Q: What does DFT-r2SCAN give for Zr2BSe in R-3m?
A: The calculated energy band gap is 0.0 eV.

Q: What does DFT-r2SCAN give for Ir4RuW5 in P4/mmm?
A: The calculated energy band gap is 0.0 eV.

Experiment gives LiNb3O8 (P21/c) a band gap of 3.76 eV (powder, diffuse reflectance).
Task: estimate the DFT-HSE06 result for LiNb3O8 in P21/c.
Answer: calculated energy band gap 4.6 eV

Task: estimate the DFT-HSE06 result for LiPSr in P63/mmc.
Answer: calculated energy band gap 2.1 eV

Q: What does DFT-HSE06 give for C6H10MnN8O in P-1?
A: The calculated energy band gap is 2.4 eV.

Q: What does r2SCAN+rVV10 give for C4H4CdN6S4 in C2/c?
A: The calculated energy band gap is 2.8 eV.

Task: estimate the DFT-HSE06 result for As2O8SrTi in C2/m.
Answer: calculated energy band gap 4.2 eV

Q: What does DFT-HSE06 give for Cu2O8SmSr2Ta in P4/mmm (remark: 4f levels left out)?
A: The calculated energy band gap is 2.9 eV.

Task: estimate the DFT-HSE06 result for F6HfMg in Fm-3m.
Answer: calculated energy band gap 9.7 eV

Task: estimate the DFT-HSE06 result for MgCd2PuO6 in R3.
Answer: calculated energy band gap 2.7 eV

Q: What does DFT-r2SCAN give for SrCa8Rh2 in C2/m?
A: The calculated energy band gap is 0.0 eV.

Task: estimate the DFT-HSE06 result for CsNpS5Sc in Cmcm.
Answer: calculated energy band gap 1.6 eV